Crystal	Symmetry	Case	Functional	Remark	Result	experimental value
trigonal C3 Mo1 N3 Nb5	P3m1	-1.5% biaxial strain in the (0001) plane	PBE	-	electronic DOS in a window of about ±0.4 eV centered on the Fermi energy 0.409 states/eV per atom; E$_{strain}$ 10.33 meV per atom; ⟨σ$_{∥}$⟩ (tension positive) -10.16 GPa	-
rhombohedral B4 N5 Sc1	R3m	-	SevenNet-0 (machine-learned potential)	without LO-TO splitting	highest phonon wavenumber at q = 0 (without LO–TO splitting) 1267 cm-1	-
orthorhombic Au3 Pd3 Sn2	Amm2	-	PBEsol	-	electronic DOS in a window of about ±0.2 eV centered on the Fermi energy 0.457 states/eV per atom	-
monoclinic Cr1 Mn3 O8	C2/m	-1.6% uniaxial strain along [001]	MACE-MPA-0 (machine-learned potential)	-	atomic volume 9.8 Å3/atom	-
antifluorite Li2S	Fm-3m	+2% biaxial strain in the (001) plane	LDA	-	computed electronic band gap 3.04 eV	-
h-BN	P63/mmc	+2% biaxial strain in the (0001) plane, other dimensions held	optB88-vdW	-	computed E$_{g}$^dir 3.353 eV	BN (hexagonal (layered), P63/mmc): smallest direct gap = 6.42 eV (film, 300 K, photocurrent excitation spectroscopy)
MgZnO2	P-6m2	-2.25% biaxial strain in the (10-10) plane, other dimensions held	PBEsol	-	mean nearest-neighbour (NN) spacing 1.984 Å; minimum first-shell distance around O 1.983 Å; longest O bond length in the first coordination shell 2.090 Å	-
trigonal ordered Ga$_{0.5}$Al$_{0.5}$As	P3m1	on the lattice of GaAlP2	PBEsol	-	computed electronic band gap 1.06 eV	-
cubic Al1 Cl6 Cs2 Na1	Fm$\bar{3}$m	-3% biaxial strain in the (001) plane	PBE+D3(BJ)	-	effective mass of electrons 0.44 m_0	-
tetragonal Ga1 Li1 P2 Sr1	I$\bar{4}$m2	-2% uniaxial strain along [110]	PBEsol	-	lowest Γ-point phonon frequency excluding acoustic modes (imaginary reported as negative) 74.04 cm-1	-
CdSb-type zinc monoantimonide	-	+2% uniaxial strain along [100], other dimensions held	r2SCAN+rVV10	-	computed electronic band gap 0.37 eV	unstrained ZnSb (Pbca): band gap = 0.5 eV (298 K)
Hf3Nb3C2N4	C2/m	C2/m order with 33% unlike pairs	r²SCAN	-	atomic volume 11.4 Å3/atom	-